With r2SCAN meta-GGA, we obtain for a neutral Pd vacancy (site 2 of 4) in Ta2CrPd9 (space group P4/mmm) (24-atom cell, from the pure elements) a defect formation energy of 2.36 eV. Calculations on a two-dimensional structure of cobalt(II) hexafluoroantimonate (space group P-1) (thickness of 2 layers) with rVV10 yield a VBM depth below vacuum of 8.20 eV. Calculations on a (100)-oriented surface of Cd₂SSe (space group Pmmn) (9.7 Å thick film) with MS-PBEl (remark: doubtful: it includes the strain energy of another functional's geometry) yield an E_surf of 0.51 J/m^2. Calculations on Ca2MnWO6 (space group P21/c) with HSE06 hybrid DFT (remark: not the ground state) yield a calculated width of the largest electronic gap close to EF of 2.369 eV, a calculated highest occupied to lowest unoccupied eigenvalue gap of 2.369 eV and a highest spin magnetic moment among all atomic sites of 4.370 μ_B. When it is measured, the ordered moment is 4.91 μB (for Mn, 1.9 K, neutron powder diffraction). Calculations on TiCoPtAl (space group I-4m2) with DFT-LDA yield an electronic DOS in a window of about ±0.4 eV centered on the Fermi energy of 0.664 states/eV per atom. With TASK, we obtain for AlNiPdRh (space group F-43m) an electronic DOS in a window of about ±0.4 eV centered on the Fermi energy of 0.861 states/eV per atom, a spin polarization around the Fermi energy of -73.02 % and a highest spin magnetic moment among all atomic sites of 0.827 μ_B. With HSE12, we obtain for S substituting for Cl in a sheet of MnSn2O2Cl2 (1 in 10) (remark: not the ground state) a VBM depth below vacuum of 5.99 eV. With rVV10, we obtain for BrCoTe (space group Pmmn) an electronic DOS in a window of about ±0.4 eV centered on the Fermi energy of 0.836 states/eV per atom, a spin polarization around the Fermi energy of -4.78 % and a highest spin magnetic moment among all atomic sites of 0.093 μ_B.